Calculated properties

1. CH2N2 (space group P21): r2SCAN cell volume per atom 8.9 A^3/atom
2. CsHf2O3(OH)3 (space group R3): r2SCAN cell volume per atom 14.4 A^3/atom
3. TlRaLaF<sub>6</sub> (space group I4mm): r2SCAN cell volume per atom 19.9 A^3/atom
4. K2NbOBr5 (space group P4mm): r2SCAN+rVV10 cell volume per atom 27.5 A^3/atom
5. CaIn<sub>7</sub>Sn (space group Fmm2): PBEsol cell volume per atom 25.7 A^3/atom
6. MgCdIn (space group P4mm): r2SCAN cell volume per atom 22.7 A^3/atom
7. NaCaAs (space group P4/nmm): r2SCAN+rVV10 cell volume per atom 29.6 A^3/atom
8. Ac(CN<sub>2</sub>)Cl (space group P2<sub>1</sub>/m): r2SCAN cell volume per atom 17.4 A^3/atom
9. BiCl<sub>2</sub> (space group Ccce): r2SCAN+D4 cell volume per atom 29.1 A^3/atom
10. CeThPoO<sub>6</sub> (space group Cm): r2SCAN cell volume per atom 13.9 A^3/atom
11. Ca(BF<sub>4</sub>)F (space group C2/c): r2SCAN+rVV10 cell volume per atom 14.5 A^3/atom
12. LaZnAl (space group Imma): r2SCAN+rVV10 cell volume per atom 21.3 A^3/atom
13. MgAlGe (space group P4/nmm): r2SCAN cell volume per atom 18.6 A^3/atom
14. CuSi<sub>2</sub>P<sub>3</sub> (space group Imm2): r2SCAN cell volume per atom 17.8 A^3/atom
15. SrPdSn<sub>3</sub> (space group I4mm): r2SCAN cell volume per atom 26.3 A^3/atom [experimental value: volume 25.77 Å³/atom (diffraction)]
16. SnGeOF<sub>2</sub> (space group C2/m): r2SCAN+rVV10 cell volume per atom 16.7 A^3/atom
17. SrSnS2 (space group P4/mmm): r2SCAN cell volume per atom 26.1 A^3/atom
18. K<sub>2</sub>Zn<sub>2</sub>AlAs<sub>3</sub> (space group Pm): r2SCAN cell volume per atom 24.7 A^3/atom
19. CuTh2N3 (space group Immm): r2SCAN+rVV10 cell volume per atom 16.6 A^3/atom
20. Li<sub>4</sub>ZnN<sub>2</sub> (space group R-3m): r2SCAN cell volume per atom 10.2 A^3/atom
21. K<sub>3</sub>Ba<sub>2</sub>Bi<sub>3</sub> (space group I-42m): r2SCAN+rVV10 cell volume per atom 42.6 A^3/atom
22. B2 KCl: r2SCAN+rVV10 cell volume per atom 26.0 A^3/atom [experimental value: KCl (Fm-3m): volume 31.08 Å³/atom (298 K, diffraction)]
23. Mg2PdAg (space group Fm-3m): PBEsol cell volume per atom 16.6 A^3/atom
24. Cs2CdCl2F2 (space group I4/mmm): r2SCAN+rVV10 cell volume per atom 25.6 A^3/atom
25. Ti<sub>2</sub>NiN (space group Cmcm): r2SCAN cell volume per atom 11.6 A^3/atom
26. GeCl<sub>2</sub> (space group Pbcn): rev-vdW-DF2 cell volume per atom 27.8 A^3/atom
27. CsLiZnS<sub>2</sub> (space group I-4m2): r2SCAN+rVV10 cell volume per atom 22.6 A^3/atom
28. KNb3Sb5 (space group P6/mmm): r2SCAN cell volume per atom 29.5 A^3/atom
29. Na<sub>3</sub>Li<sub>2</sub>Ca<sub>3</sub>N<sub>2</sub> (space group P-4m2): r2SCAN cell volume per atom 25.3 A^3/atom
30. Rb6CdBr8F32 (space group P422): r2SCAN+rVV10 cell volume per atom 18.1 A^3/atom
31. Cs<sub>3</sub>LuSc<sub>2</sub>O<sub>6</sub> (space group Pna2<sub>1</sub>): r2SCAN cell volume per atom 21.7 A^3/atom
32. Pd<sub>2</sub>TeSe (space group R3m): optB86b-vdW cell volume per atom 21.0 A^3/atom